First-principles data

Nb5Mn (Cmmm)
functional: LDA
density of states N(E) averaged over approximately E_F ± 0.4 eV: 1.049 states/eV per atom

Fe3Pt (Pmmn)
functional: PBEsol
remark: doubtful
density of states N(E) averaged over approximately E_F ± 0.4 eV: 1.310 states/eV per atom
spin polarization near the Fermi level: 18.78 %
largest single-site spin moment (m_max): 2.066 Bohr magnetons
expt.: Fe3Pt (Pm-3m): ordered moment 2.7 μB (for Fe)

Ni3CoSe2S2 (Cmm2), superlattice with a 1 + 1 repeat
functional: PBEsol
density of states N(E) averaged over approximately E_F ± 0.4 eV: 0.822 states/eV per atom
spin polarization near the Fermi level: 8.19 %
largest single-site spin moment (m_max): 0.953 Bohr magnetons
magnetocrystalline anisotropy per atom (positive favours an easy axis over an easy plane): 0.001 meV atom⁻¹
MAE per unit volume (positive for easy-axis anisotropy): 0.006 MJ/m³
μ_orb of the most magnetic element: 0.034 Bohr magnetons

AlCdZnRh4Ti (P4/mmm), superlattice with a 1 + 1 repeat
functional: MS-B86bl
density of states N(E) averaged over approximately E_F ± 0.4 eV: 0.257 states/eV per atom